DFT results

When VAu2 (Cmcm) is calculated with hybrid DFT (HSE06), the volume is 17.0 Å³/atom. As measured, it has a volume of 15.93 Å³/atom (diffraction).